Formula & Space group & Case & Method & Remark & Result & experiment \\
\hline
Bi2O2(TeO3) & Aem2 & - & r2SCAN meta-GGA & - & formation energy -1.27 eV per atom & - \\
CuCd$_2$InSe$_4$ & Cm, No. 8 & - & r2SCAN+rVV10 & - & density 5.69 g/cm³; energy above competing phases 28 meV/atom; cohesive energy 3.13 eV/atom; states at Fermi level 0.01 per eV per atom & - \\
Li$_2$EuSiTe$_4$ & I$\bar{4}$2m, No. 121 & - & r2SCAN meta-GGA & - & shear modulus 15 GPa; Young's modulus 39 GPa & - \\
Fe4Ni & Fmmm & - & r2SCAN meta-GGA & - & largest atomic moment 2.84 μB; magnetisation 2.31 T; size of the spin polarisation at Fermi level 66 %; lead of parallel spins over the best other order 36 meV per magnetic atom & Fe0.8Ni0.2 (alloy): saturation moment per atom = 2.22 μB \\
Hf2Zn3 & I4/mmm & - & r2SCAN meta-GGA & - & resistivity at 300 K of a square wire 8 nm wide in r2SCAN 28.1 μΩ cm & - \\
NbIr$_2$(118) slab & I4$_1$/amd, No. 141 & - & r2SCAN meta-GGA & - & surface energy 2.75 J/m² & - \\
Bi$_2$Se$_2$S & R$\bar{3}$m, No. 166 & - & AMSET without the carriers' screening of phonons (r2SCAN's bands fitted to HSE06's, with spin-orbit coupling) & - & Seebeck coefficient with 10¹⁹ electrons per cm³ at 900 K by AMSET -174 μV/K; rate at which polar phonons scatter electrons in the pure crystal at 900 K 156.8 per ps; share of polar phonons in the pure crystal's scattering of electrons at 900 K 93 %; conductivity with 10¹⁹ electrons per cm³ at 900 K by AMSET 89 S/cm & - \\
WAl$_4$ & Cmmm, No. 65 & - & DFT (PBEsol) & - & density 5.50 g/cm³; energy above competing phases 423 meV/atom; states at Fermi level 0.90 per eV per atom & WAl4 (Cm): density = 6.04 g/cm³ (X-ray) \\
ordered Cd$_{0.25}$Zn$_{0.75}$S & Pmn2$_1$, No. 31 & - & r2SCANh, of the electrons alone, at long wavelengths & - & birefringence 0.023; refractive index 2.272 & - \\
ordered Hf$_{0.75}$Zr$_{0.25}$O$_2$ & P1, No. 1 & - & crystal optics for second-harmonic generation (r2SCAN's bands, shifted to HSE06's gap) & - & shortest phase-matched harmonic 435 nm; birefringence at 1064 nm 0.049; walk-off of the best phase-matched direction at 1064 nm 1.0 degrees & - \\
Ag3CuCl4 & Pmn21 & (120) surface & r2SCAN+rVV10 & perhaps lowered by a distortion & surface energy 0.24 J/m² & - \\
D019 Fe$_3$Sn & - & - & r2SCAN meta-GGA & - & largest atomic moment 2.78 μB; magnetisation 1.64 T; size of the spin polarisation at Fermi level 32 %; lead of parallel spins over the best other order 49 meV per magnetic atom & ordered moment = 2.27 μB (D0_19, for Fe, 77 K), saturation magnetisation = 1.48 T (300 K) \\
TiTa2O6 & P-1 & - & r2SCAN+DMFT at 600 K, paramagnetic, with an assumed rate for phonons & with mostly assumed scattering & resistivity at 600 K by DMFT 762 μΩ cm & - \\
In$_3$Te$_2$Se$_2$(10$\bar{1}$) slab & C2/m, No. 12 & - & r2SCAN+rVV10 & - & surface energy 0.36 J/m² & - \\
Ho$_6$HgSe$_4$ & Cmcm, No. 63 & - & r2SCAN+rVV10 & - & formation energy -1.60 eV per atom & - \\
In$_5$P$_3$Te$_3$ & Pmm2, No. 25 & - & Boltzmann equation in the hybrid HSE06 & - & share of the lattice thermal conductivity that is tunnelling between modes at 300 K by the Boltzmann equation in HSE06 1.18 %; mean width of the phonons, as a share of their frequency, at 300 K by the Boltzmann equation in HSE06 1.00 % & - \\
Al$_2$SiSe & I$\bar{4}$2d, No. 122 & - & HSE06+D3 & - & volume 22.6 Å³ per atom & - \\
chalcopyrite zinc silicon arsenide & - & - & derived from AMSET without the carriers' screening of phonons (r2SCAN's bands fitted to HSE06's, with spin-orbit coupling), and from the phonons' Boltzmann equation (r2SCAN) & - & peak figure of merit with holes at 900 K for the lattice scaled from 300 K 0.519 & - \\
CuNi$_3$O$_6$ & P$\bar{1}$, No. 2 & - & r2SCAN meta-GGA & the magnetic order is undecided & largest atomic moment 0.79 μB; magnetisation 0.11 T; size of the spin polarisation at Fermi level 100 % & - \\
V$_4$O$_9$ & Pnma, No. 62 & - & r2SCAN+U & - & shear modulus 46 GPa; Young's modulus 123 GPa & - \\
Pd$_2$AgAu & R3m, No. 160 & - & r2SCAN, from the Fermi surface & - & mean plasma frequency 5.47 eV & - \\
Fe$_3$Co & P4/mmm, No. 123 & - & r2SCAN, with independent particles & - & film's extinction coefficient k at 193 nm 1.63; film's refractive index n at 193 nm 0.84; thickness for an optical density of 3 at 193 nm 70 nm & - \\
Nb$_2$MnB$_2$ & P4/mbm, No. 127 & - & r2SCAN meta-GGA & - & net magnetic moment 0.00 μB per atom & - \\
Ba$_3$HfTa$_4$O$_{15}$(001) slab & Pc, No. 7 & - & r2SCAN meta-GGA & - & surface energy 1.06 J/m² & - \\
D022 VNi$_3$ & - & - & revTPSS & - & theoretical band gap 0.00 eV & - \\
TlSbP$_2$Se$_6$ & P2$_1$, No. 4 & - & HSE06 hybrid DFT & - & theoretical band gap 2.07 eV & band gap = 1.68 eV (powder, diffuse reflectance) \\
Ca$_2$CuGe$_2$ & C2/m, No. 12 & - & r2SCAN, for the best-conducting or the mean polarisation & above a zero of ε1 at 1.15 eV that is too damped to count & energy of the lowest plasmon for the best-conducting or the mean polarisation 14.17 eV & - \\
Cu$_2$MgSiTeS$_3$(001) slab & Cm, No. 8 & - & r2SCAN meta-GGA & may be polar & surface energy 0.91 J/m² & - \\
Ta$_5$Mo$_3$ & P4/mmm, No. 123 & - & r2SCAN meta-GGA & - & formation energy -0.17 eV per atom & - \\
RhNbO$_4$ & C2/m, No. 12 & - & r2SCAN meta-GGA & - & formation energy -2.03 eV per atom & - \\
LaZnSn & P6$_3$/mmc, No. 194 & - & r2SCAN meta-GGA & - & width of the hyperbolic range of photon energy 0.00 eV; chroma C* 3; lightness L* 77; redness a* 1; yellowness b* 3; least plasma energy over polarisations 1.22 eV & - \\
GaSiO$_3$ & P$\bar{3}$1m, No. 162 & temperature: 600 & HSE06 hybrid DFT & - & lattice thermal conductivity in its best direction at 600 K by the Boltzmann equation in HSE06 19.97 W/(m K); mean lattice thermal conductivity with one isotope of each element at 600 K by the Boltzmann equation in HSE06 17.57 W/(m K); share of the heat-carrying phonons' scattering that is by four-phonon collisions at 600 K by the Boltzmann equation in HSE06 4.4 %; free path beyond which half of the heat is carried at 600 K by the Boltzmann equation in HSE06 103.9 nm; lattice thermal conductivity along a at 600 K by the Boltzmann equation in HSE06 19.97 W/(m K); lattice thermal conductivity along b at 600 K by the Boltzmann equation in HSE06 19.97 W/(m K) & - \\